First-principles data

| Crystal | Space group | Case | Method | Remark | Result | measured |
|---|---|---|---|---|---|---|
| Zr3TiSe8 | P-43m | - | r2SCAN | doubtful | mean electron effective mass 0.69 electron masses | - |
| AgCu$_7$ | P2/m | - | r2SCAN | - | computed band gap 0.00 eV | - |
| WCr2PtC | P4/mmm | -0.5% biaxial strain in the (001) plane | PBEsol+DMFT | - | computed band gap 0.00 eV | - |
| hexagonal La$_2$O$_3$ | - | -1% [11-20] uniaxial strain | PBEsol | - | volume 15.9 Å³ per atom | unstrained La2O3 (Ia-3): volume = 18.62 Å³/atom (diffraction) |
| Pd$_8$Al | C2/m | at the lattice parameters of Au$_8$Al | r2SCAN | - | computed band gap 0.00 eV | - |
| TaW3S4Se4 | Imm2 | - | optB88-vdW | - | computed band gap 0.00 eV | - |
| Au$_3$Mg$_4$ | I4/mmm | ε$_{biax}$ = +1.2% in the (110) plane | PBEsol+SOC | - | density of states within about 0.2 eV of the Fermi level 0.329 states/eV per atom | - |
| Ni$_5$InAs | P4/mmm | - | HSE06 | doubtful: it includes the strain energy of another functional's geometry | formation energy -0.24 eV per atom | - |
| alpha-PbO2-type SnO$_2$ | Pbcn | ε$_{biax}$ = -4.5% in the (100) plane | SOGGA | - | computed smallest direct gap 1.435 eV | SnO2 (Pbcn): band gap = 3.74 eV (film, optical transmission) |
| Cs$_2$PtF$_5$ | P4/mmm | - | PET-MAD-S 1.6 (machine-learned potential) | - | shear modulus (Hill average) 12.30 GPa; Young's modulus (Hill average) 31.35 GPa; elastic constant C11 32.54 GPa; elastic constant C12 5.77 GPa; elastic constant C13 14.62 GPa; elastic constant C33 111.3 GPa | - |
| TaAlN | P4/nmm | - | HSE06 | - | computed band gap 0.00 eV | - |
| triclinic C12H12Br2Cl2AuN2 | #2 | - | r²SCAN+rVV10 | - | volume 12.2 Å³ per atom | - |